Ba2ZnSi in R3m / HSE06 / calculated bandgap: 0.0 eV
Li4CuNCl2 in Immm / AM05 (remark: without LO-TO splitting) / highest phonon wavenumber at q = 0 (without LO–TO splitting): 800 1/cm
β-NaN3 / PBEsol (remark: without LO-TO splitting) / highest phonon wavenumber at q = 0 (without LO–TO splitting): 2213 1/cm
BaSr2Sb2 in P-3m1 / PBEsol+D3 / electron effective mass m*: 0.39 m₀
hexagonal ZnTe in P6_3mc, +2.4% isotropic strain within the (10-10) plane / PBEsol (remark: doubtful) / mean clamped-ion dielectric constant: 8.908 / orientationally averaged refractive index in the long-wavelength limit: 2.985; vs expt.: unstrained ZnTe (F-43m): refractive index 2.719 (at 2000 nm, 293 K, recommended fit to published measurements); unstrained ZnTe (sphalerite, F-43m): electronic permittivity 7.28
BaCaSe2 in P6_3/mmc, at the lattice parameters of BaCaS2 / LDA / calculated smallest direct gap: 2.167 eV
Cs2KCo3Se6 in C2/m, -1.2% isotropic strain within the (100) plane / MACE-MPA-0 (machine-learned potential) / cell volume per atom: 23 Å³/atom
Zn2SnSe4 in P-42m / PBEsol / K_0: 42 GPa
YMn2SnSi in Cmcm / PBEsol / electronic density of states near the Fermi level (within about 0.4 eV): 0.654 states/eV per atom / spin polarization near the Fermi level: -16.59 % / modulus of rigidity (Hill average): 44.59 GPa / isotropic Young's modulus in the Voigt–Reuss–Hill (VRH) scheme: 118.3 GPa / max. Γ phonon freq. (computed cell): 393.8 1/cm / largest atomic spin magnetic moment: 2.052 μ_B
W2Cu in P-3m1 / HSE06 / C13: 152.1 GPa / C33: 512.6 GPa / C44: 68.14 GPa / Poisson's ratio (Voigt–Reuss–Hill average): 0.347 / longitudinal sound speed in the polycrystalline material: 4.816 km/s / S-wave velocity of the polycrystalline material: 2.329 km/s
CaGa3Al in I4mm / r²SCAN / bulk resistivity × MFP, c direction: 58.22 10⁻¹⁶ Ω m²
Ba2ZrTiSe6 in Fm-3m / PBEsol / longitudinal sound speed in the polycrystalline material: 4.354 km/s / S-wave velocity of the polycrystalline material: 2.304 km/s / θ_D from the mean sound velocity: 257.7 K